Calculations on LaBiAl₂O₆ in #155 (under +2.25% shear between [1-100] and [0001]) with WC (remark: doubtful: the cells may differ in a second way, such as a distortion that only some of them made, so their differences needn't come from the stated change) yield an average electron effective mass of 0.33 mₑ.
With DFT-PBE, we obtain for WCrGe₂Si₂ in #38 ((100) in-plane biaxial strain of -1%) an a-axis length of 4.587 angstrom, a b-axis lattice constant of 4.528 angstrom, a lattice parameter c of 7.881 angstrom, a crystal density of 8.871 g/cm3, a mean nearest-neighbour (NN) spacing of 2.572 angstrom and a shortest bond length from W to its first coordination sphere of 2.581 angstrom.
When CdS (F-43m) is measured, the highest zone-centre phonon is 246 cm⁻¹ (film, 4.1 nm, 100 K, in situ resonant Raman). Calculations on zinc-blende CdS with PBE+D3(BJ) (remark: without LO-TO splitting) yield a highest Γ-point phonon frequency of 234 cm^-1.
With DFT-PBE, we obtain for Ni₅Cu₃In₄ in #156 a computed E_gap of 0.00 eV.